Computed values

According to HSE06 hybrid DFT, ZrNi₂P₂ (I4/mmm) (ε_biax = -0.5% in the (100) plane) has a calculated electronic band gap of 0.00 eV.
At the DFT-LDA level, Ba₃InN (Pm3̄m) shows a volume per atom of 32.1 Å3/atom.
At the DFT-LDA level, SrBeSbH (P3m1) (-3% uniaxial strain along [0001]) (remark: without LO-TO splitting) shows an ω_max(Γ) of 1506 cm⁻¹.
At the QSGW level, AgSbF6 (R-3) shows a calculated minimum direct band gap of 7.120 eV.
At the DFT (PBEsol) level, LuSbO₄ (Cmmm) shows a volume per atom of 12.9 Å3/atom.
At the DFT (PBEsol) level, HfTe (I4₁md) shows a lowest zone-center optical phonon frequency (negative if imaginary) of 95.17 cm⁻¹.
At the WC level, In₂GaP₃ (R3) shows an effective mass of electrons of 0.07 m₀.
At the MS1 level, thortveitite (scandium disilicate) shows a volume per atom of 11.7 Å3/atom. As measured, Sc2Si2O7 (C2/m) has a volume of 11.47 Å³/atom (diffraction).